Simulation summary

r2SCAN meta-GGA predicts that ordered CdSe0.5S0.5 (Pmc2_1) has a volume of 27.1 Å³/atom.
r2SCAN+U predicts that Os2MnO6 (R3) has a volume of 11.5 Å³/atom.
r2SCAN meta-GGA gives RhMg2H6 (Fm-3m) a volume of 7.9 Å³/atom.
r2SCAN meta-GGA gives Cs2S (Fm-3m) a volume of 45.3 Å³/atom. When Cs2S (Pnma) is measured, the volume is 39.93 Å³/atom (diffraction).
r2SCAN meta-GGA gives SrPt2As2 (P4/nmm) a volume of 20.0 Å³/atom.
r2SCAN+rVV10 predicts that SrZnBr4 (P-421c) has a volume of 30.1 Å³/atom.
r2SCAN meta-GGA predicts that ReErSi (Cmcm) has a volume of 18.1 Å³/atom.
r2SCAN meta-GGA gives Cs4Li2Pr4Bi5 (P-3m1) a volume of 47.0 Å³/atom.
r2SCAN meta-GGA gives Mn3CuGe4O12 (Immm) a volume of 9.6 Å³/atom.
r2SCAN meta-GGA predicts that Ag5Ti3Li2 (P4/nmm) has a volume of 17.2 Å³/atom.
r2SCAN meta-GGA predicts that U9B2N9 (Cmmm) has a volume of 13.9 Å³/atom.
DFT (PBE) predicts that BaTiO3 (P41) has a volume of 13.4 Å³/atom. Measurements on BaTiO3 (R3m) find a volume of 12.84 Å³/atom (diffraction).
HSE06 hybrid DFT predicts that NeSrTa2O6 (P4/mmm) has a volume of 12.3 Å³/atom.
r2SCAN meta-GGA predicts that GaCuKF6 (P4mm) has a volume of 13.8 Å³/atom. In experiments on GaCuKF6 (P21/c), the volume is 13.52 Å³/atom (diffraction).
r2SCAN meta-GGA predicts that Ni9Ti2Si (R-3m) has a volume of 11.1 Å³/atom.
r2SCAN+rVV10 predicts that CrCs2P2 (P4_2/m) has a volume of 32.9 Å³/atom.
r2SCAN+rVV10 predicts that BiTlO2 (P2/c) has a volume of 19.9 Å³/atom.
r2SCAN+rVV10 predicts that CdLiI3 (P3m1) has a volume of 34.3 Å³/atom.
DFT (PBE) gives NaSr5Sn2Bi (Imm2) a volume of 42.4 Å³/atom.
r2SCAN meta-GGA predicts that Zr2BeO2N2 (P2_12_12) has a volume of 11.9 Å³/atom.
r2SCAN meta-GGA predicts that Dy5S7 (C2/m) has a volume of 22.7 Å³/atom.
r2SCAN meta-GGA predicts that NiThP2 (P2_1/m) has a volume of 17.9 Å³/atom.
r2SCAN meta-GGA gives CuZr (Cm) a volume of 17.4 Å³/atom.
r2SCAN meta-GGA gives TlSrF3 (P21/m) a volume of 20.8 Å³/atom.